Simulation summary

triclinic Hf4SO7 [P1], -1% [010] uniaxial strain; DFT-PBE; hole effective mass (harmonic mean over directions): 1.721 m0
β′-AgMg, +1.5% [110] uniaxial strain; PET-OMAD-S (machine-learned potential); mean atomic volume: 17.7 Å³/atom [experiment: unstrained AgMg (Pm-3m): volume 18.16 Å³/atom (diffraction)]
Sc2Se2Te, 2D slab; HSEsol; calculated E_g: 1.71 eV
orthorhombic Sn2PbSrO6 [Amm2]; PBE0; calculated E_g^dir: 4.231 eV
TiNbPt4Al2 [P4/mmm]; DFT-PBEsol (remark: doubtful: it includes the strain energy of another functional's geometry); formation energy per atom: -0.81 eV per atom
tetragonal Tl2Pt [I4/mcm]; DFT (LDA); formation energy per atom: -0.10 eV per atom
tetragonal Ti2ZrSr3O9 [P4/mmm]; DFT-PBEsol; mean atomic volume: 12.6 Å³/atom
tetragonal TiHfCaBaO6 [I-4], pressure: 2.5 GPa; DFT (LDA); hole effective mass (harmonic mean over directions): 1.196 m0
rhombohedral RuLaSr2O6 [R-3], (11-20) plane strained biaxially by +3%, remaining dimensions unchanged; DFT-PBE (remark: doubtful); hole effective mass (harmonic mean over directions): 3.295 m0
39R-SiC [R3m]; DFT-PBEsol; mean atomic volume: 10.3 Å³/atom [experiment: SiC (P3m1): volume 10.33 Å³/atom (diffraction)]
monoclinic GeSi3 [P21/m], pressure: 3 GPa; DFT-PBE (remark: without LO-TO splitting); maximum zone-center phonon frequency (no LO-TO splitting): 505 cm^-1 [experiment: Si0.75Ge0.25 (diamond-type random alloy, Fd-3m): highest zone-centre phonon 502 cm⁻¹ (film, 300 K, Raman scattering)]
hexagonal La2BeAs2Te [P-6m2]; PW91; mean atomic volume: 33.9 Å³/atom
orthorhombic MgCl2 [Cmcm]; DFT (LDA); mean atomic volume: 25.5 Å³/atom [experiment: MgCl2 (P-3m1): volume 22.68 Å³/atom (diffraction)]
FeAl [Pm-3m], +2% uniaxial strain along [001], other dimensions held; MACE-MPA-0 (machine-learned potential); lowest zone-centre optic mode frequency (negative when imaginary): 274.6 cm^-1
rhombohedral MgCdO2 [R-3m]; DFT-PBEsol; CBM effective mass: 0.22 m0
monoclinic PtRuGeSi [P21], ε_biax = +1.5% in the (010) plane; DFT-PBE; E_strain: 4.281 meV per atom; half-trace of the in-plane stress tensor (compression negative): 3.223 GPa
monoclinic SnCuAg2 [Pm], ε = +1.6% along [010], all other strain components zero; DFT-PBE; calculated E_g: 0.00 eV
InGa3O6 [Cm]; DFT-PBE; lowest zone-centre optic mode frequency (negative when imaginary): 68.86 cm^-1
tetragonal GeSiO4 [I-4], ε_biax = +1.2% in the (110) plane; DFT-PBEsol; E_strain: 0.616 meV per atom; half-trace of the in-plane stress tensor (compression negative): 0.819 GPa
rhombohedral SrBaF4 [R-3m]; DFT-PBEsol; static k value: 8.0
monoclinic Al4PAs3 [Pc]; GFN1-xTB (tight binding); mean atomic volume: 21.5 Å³/atom
rhombohedral Zn3Mg2S5 [R3m], ε_biax = +1.5% in the (0001) plane; DFT-PBE; hole effective mass (harmonic mean over directions): 0.546 m0
Li2BrCl [Fd-3m]; PET-MAD-S 1.6+D3(BJ) (machine-learned potential); E − E(P4/mmm ordering): -6.809 meV per atom
trigonal ZnAgLuP2 [P3m1], +1% [0001] uniaxial strain; SevenNet-0+D3(BJ) (machine-learned potential); mean atomic volume: 18.4 Å³/atom